{"formula": "Sr3Ga3TaSi2O14", "sg": "P321", "lab value": "volume = 13.15 Å³/atom (diffraction)", "xc": "r²SCAN+D3", "volume [Å³ per atom]": 13.1}
{"formula": "CaC2", "sg": "I4/mmm", "lab value": "CaC2 (P-1): volume = 16.32 Å³/atom (diffraction)", "xc": "r²SCANh", "volume [Å³ per atom]": 15.9}
{"formula": "orthorhombic calcium magnesium silicide (CaMgSi)", "sg": "Pnma", "lab value": "volume = 22.93 Å³/atom (296 K, diffraction)", "xc": "BEEF-vdW", "volume [Å³ per atom]": 23.0}
{"formula": "monoclinic dilead trioxide (Pb2O3)", "sg": "P21/c", "lab value": "volume = 15.28 Å³/atom (diffraction)", "xc": "BLYP", "volume [Å³ per atom]": 17.2}